First-principles data

crystal & space group & case & method & volume [Å³ per atom] & lab value \\
\hline
gamma-Ge₃N₄ & - & -2% uniaxial strain along [001] & GGA-PBEsol & 9.9 & - \\
tetragonal ErMg₂ & I4₁/amd, #141 & - & GGA-PBEsol & 26.0 & ErMg2 (P63/mmc): volume 25.20 Å³/atom (diffraction) \\
orthorhombic Ga₂Al₃PAs₄ & Imm2, #44 & at 2 GPa & GGA-PBEsol & 21.7 & - \\
Ti4CuGa & I422 & - & PET-OMat-S (machine-learned potential) & 16.2 & - \\
Li2HgSiTe4 & I-42m & - & GGA-PBEsol & 29.6 & - \\
rhombohedral Al₂Ga₃P₂Sb₃ & R3m, #160 & +0.5% biaxial strain in the (0001) plane & GGA-PBEsol & 25.3 & - \\
monoclinic Al₃ScMg₂O₈ & Cm, #8 & - & GGA-PBEsol & 9.1 & - \\
trigonal GaAlN₂ & P3m1, #156 & 4 + 4 superlattice & AM05 & 10.9 & - \\
tetragonal WO₃ & P4/ncc, #130 & -1% biaxial strain in the (001) plane & r²SCAN & 13.3 & unstrained WO3 (P4/ncc): volume 13.74 Å³/atom (diffraction) \\
tetragonal GaN & P4₂/mnm, #136 & - & GFN1-xTB (tight binding) & 13.6 & GaN (P63mc): volume 11.52 Å³/atom (diffraction) \\
trigonal Ga₃Hg₃S₃Te₂Se & P31m, #157 & - & LDA & 24.1 & - \\
monoclinic Cu₂Pt₂AsPS₄ & Cm, #8 & at 12 GPa & GGA-PBEsol & 15.5 & - \\